Simulation summary

DFT-PBE predicts that CsCdBr3 in P63/mmc has a unit-cell edge length a of 7.897 Å, a c-axis length of 6.912 Å, a density ρ of 4.315 g/cc, an average distance from each atom to its closest neighbor of 3.043 Å, a shortest center-to-vertex distance in the Cd coordination polyhedron of 2.816 Å and a first-shell Cd bond distance (max.) of 2.816 Å. As measured, CsCdBr3 (P63/mmc) has a = 7.675, c = 6.722 Å (X-ray diffraction) and a density of 4.77 g/cm³ (hexagonal).